1. InNaSiF6 (space group P312, trigonal): DFT-r2SCAN (remark: doubtful: two programs disagree under PBEsol) mean distance d_avg of the 6 nearest atoms from the Si site 1.699 Å
2. tungsten molybdenum oxide WMo2O8 (space group P-3m1, trigonal): rVV10 atomic volume 15.6 A^3/atom
3. La3O4Br (space group P4/mmm, tetragonal): SG4 atomic volume 19.4 A^3/atom
4. BaMgAu2Zn2 intermetallic (space group P-3m1, trigonal), on the lattice of BaMgAu2Al2: DFT (LDA) density of states N(E) averaged over approximately EF ± 0.2 eV 0.534 states/eV per atom
5. BiSb3O8 (space group C2, monoclinic): PBEsol+D3 (remark: doubtful: it includes the strain energy of another functional's geometry) ΔE_mix vs. C2/c BiO2 and C2/c SbO2 -105.0 meV/atom
6. NiPtGe2Si2 (space group R-3m, rhombohedral): SevenNet-0 (machine-learned potential) lowest zone-centre optic mode frequency (negative when imaginary) 44.14 cm⁻¹
7. BaCdO2 (space group P3121): MACE-MPA-0 (machine-learned potential) (remark: without LO-TO splitting) top zone-centre optical mode 497 cm⁻¹
8. Cd4BeMgSe2Te4 (space group C2, monoclinic): DFT-r2SCAN unit-cell parameter a 6.247 Å, unit-cell parameter b 18.57 Å, c lattice constant 6.256 Å, D_calc 5.268 g/cm^3, mean NN distance 2.597 Å, interaxial angle β in the conventional cell 90.64 degrees
9. Zn3BeSTe3 (space group R3m, rhombohedral): DFT-r2SCAN (remark: without LO-TO splitting) top zone-centre optical mode 473 cm⁻¹
10. CaPd2AgZn2 (space group P-3m1): DFT-HSE06 compression modulus 67 GPa
11. Cs2LiAlCl6 (space group Fm-3m), at 0.5 GPa: r²SCAN+D4 (remark: without LO-TO splitting) top zone-centre optical mode 336 cm⁻¹
12. calcium cobalt manganese germanide CaCoMnGe2 (space group I-4m2, tetragonal), +1.5% biaxial strain in the (001) plane, other dimensions held: DFT (LDA) density of states N(E) averaged over approximately EF ± 0.2 eV 0.701 states/eV per atom, spin polarization around the Fermi energy -40.50 %, largest atomic spin magnetic moment 2.196 μ_B
13. ZrCuIn2 (space group P4/mmm): DFT-r2SCAN E_form -0.28 eV per atom
14. CsRb2MgBr5 (space group Immm), +1.5% biaxial strain in the (100) plane: PET-MAD-S 1.6+D3(BJ) (machine-learned potential) strain energy 1.896 meV/atom, half-trace of the in-plane stress tensor (compression negative) 0.545 GPa
15. AlB2-type MgB2 (space group P6/mmm): PET-OMAD-S (machine-learned potential) atomic volume 9.5 A^3/atom; vs experimental value: volume = 9.68 Å³/atom (diffraction)
16. tantalum carbide Ta6C5 (space group C2/m, monoclinic), +2% biaxial strain in the (001) plane, other dimensions held: DFT-PBEsol density of states N(E) averaged over approximately EF ± 0.4 eV 0.329 states/eV per atom, strain energy 18.77 meV/atom, half-trace of the in-plane stress tensor (compression negative) 12.13 GPa
17. LuBa2AsO6 (space group Fm-3m, cubic): DFT-r2SCAN (remark: without LO-TO splitting) top zone-centre optical mode 733 cm⁻¹
18. Ge2C3 (space group I-4m2): DFT-PBEsol atomic volume 10.6 A^3/atom
19. Cu3In2GaO6 (space group C2/m): PET-OMat-S (machine-learned potential) compression modulus 127 GPa
20. Gd2AsN (space group P4/mmm, tetragonal): PBEsol+SOC calculated VBM–CBM gap 0.00 eV
21. Y5Zn intermetallic (space group P4/mmm, tetragonal): DFT (LDA) atomic volume 26.6 A^3/atom
22. 8H-SiC (space group P63mc, hexagonal), +1.5% uniaxial strain along [0001]: HSE06+BSE refractive index at 589 nm including excitonic effects 2.734; vs experimental value: unstrained SiC (moissanite, P63mc): refractive index = 2.69 (single crystal)
23. Zr2SSeTe2 (space group P3m1, trigonal): r²SCAN+D3(BJ) unit-cell parameter a 3.764 Å, c lattice constant 13.36 Å, D_calc 5.561 g/cm^3, mean NN distance 2.772 Å, minimum first-shell distance around S 2.615 Å, longest S bond length in the first coordination shell 2.615 Å
24. potassium thallium vanadium selenide K2TlVSe4 (space group I-42m, tetragonal), at 1.5 GPa: DFT-r2SCAN calculated direct gap Eg,dir 1.454 eV
25. TaPtAl (space group F-43m): M06-2X calculated direct gap Eg,dir 3.634 eV
26. MgPt2Ni intermetallic (space group Cmmm, orthorhombic), +2.25% shear strain between [010] and [100]: DFT-r2SCAN lowest zone-centre optic mode frequency (negative when imaginary) 66.08 cm⁻¹
27. Ce2N2Se (space group P-3m1, trigonal), -3% biaxial strain in the (0001) plane: DFT-r2SCAN strain energy 25.43 meV/atom, half-trace of the in-plane stress tensor (compression negative) -7.735 GPa
28. Ir2GaAl intermetallic (space group P4/mmm, tetragonal): DFT-PBEsol Debye characteristic temperature from elastic data 300.9 K
29. tantalum zinc gallium germanide TaZnGaGe (space group I-4m2, tetragonal): HISS atomic volume 15.4 A^3/atom
30. MnSi2 (space group I4/mcm): PET-OMat-S (machine-learned potential) lowest zone-centre optic mode frequency (negative when imaginary) 197.4 cm⁻¹
31. YPd2AlGa2 intermetallic (space group P-3m1, trigonal): optB88-vdW E_form -0.75 eV per atom
32. HgCdSTe (space group R3m): DFT-r2SCAN compression modulus 46 GPa